DFT results

| formula | symmetry | case | method | remark | ρ(300 K) [uOhm cm] | experimental value |
|---|---|---|---|---|---|---|
| B32 lithium aluminide | - | -2% [110] uniaxial strain | GGA-PBEsol | doubtful: the k-mesh, or the interpolation on it, may be too coarse | 32.2 | unstrained LiAl (Fd-3m): resistivity 27 μΩ cm (295 K) |
| tetragonal yttrium dicarbide | - | -2% [001] uniaxial strain | GGA-PBEsol | doubtful | 12.8 | unstrained YC2 (I4/mmm): resistivity 30 μΩ cm |
| L12 LuAl3 | - | - | GGA-PBEsol | doubtful | 7.3 | - |
| AuIn2 | Fm-3m | -1% [110] uniaxial strain | GGA-PBEsol | - | 7.6 | unstrained AuIn2 (Fm-3m): resistivity 8 μΩ cm (295 K, quoted from Jan et al.) |
| TaNb2 | Fd-3m | - | GGA-PBEsol | - | 24.9 | - |
| TaTiMo | P3m1 | lattice fixed to that of TaWMo | GGA-PBEsol | - | 24.8 | - |
| Ti2Cd | I4/mmm | ε_biax = +1.6% in the (001) plane | GGA-PBEsol | - | 42.6 | - |
| rock-salt scandium phosphide | Fm-3m | - | GGA-PBEsol | - | 12.1 | - |